Simulation summary

NbLiO₃ [C2/m, no. 12], (010)-plane biaxial strain: -2.25%; PBE; calculated Eg 3.56 eV [expt.: unstrained NbLiO3 (R3c): optical gap 3.7 eV (single crystal)]
GaScO₃ [Pnma, no. 62]; MACE-MPA-0 (machine-learned potential); atomic volume 10.4 Å³/atom
ellisite (Tl₃AsS₃), P = 2 GPa; HSE06@PBE; calculated Eg 1.29 eV
hexagonal Mn5Si3 [P63/mcm]; WC (remark: doubtful: it includes the strain energy of another functional's geometry); formation enthalpy -0.38 eV per atom [expt.: formation enthalpy -200.83 kJ/mol, or -0.26019 eV/atom (298 K)]
ordered Na₀.₅Li₀.₅S [P3m1, no. 156], (0001)-plane biaxial strain: -0.75%; PBE+D3(BJ) (remark: doubtful: the differences between the cells may be largely numerical noise or rounding); electron band mass 0.49 m₀
HfTiPb₂O₆ [P4/mmm, no. 123]; LDA (remark: doubtful); electron band mass 0.69 m₀
Sn2AsBr [Amm2]; r2SCAN+rVV10; atomic volume 27.3 Å³/atom
HgMnSSe [P3m1, no. 156], P = 1 GPa; PET-OMat-S (machine-learned potential); atomic volume 25.9 Å³/atom
rutile IrO₂, -2% axial strain in the [001] direction; PET-OMAD-S (machine-learned potential); atomic volume 10.5 Å³/atom [expt.: unstrained IrO2 (P42/mnm): volume 10.68 Å³/atom (diffraction)]
AuN₂ [Fmmm, no. 69]; r2SCAN+rVV10; DOS within ~0.2 eV of EF 0.608 states/eV per atom; Fermi-surface average of vF 3.980 10⁵ m/s
ideal β-cristobalite GeO₂, (110)-plane biaxial strain: +2%; PBE+D3(BJ); calculated minimum direct energy gap 2.066 eV [expt.: unstrained GeO2 (rutile, P42/mnm): optical gap 5.35 eV (direct-allowed transition)]
PtCo₃Fe₄ [P4/mmm, no. 123], (100)-plane biaxial strain: -1%; PBE; length of lattice vector c 2.851 angstrom; density ρ 10.17 g/cm³; mean NN distance 2.465 angstrom; shortest bond length from Pt to its first coordination sphere 2.600 angstrom; longest center-to-vertex distance in the Pt coordination polyhedron 2.960 angstrom; out-of-plane strain normal to (100) 1.734 %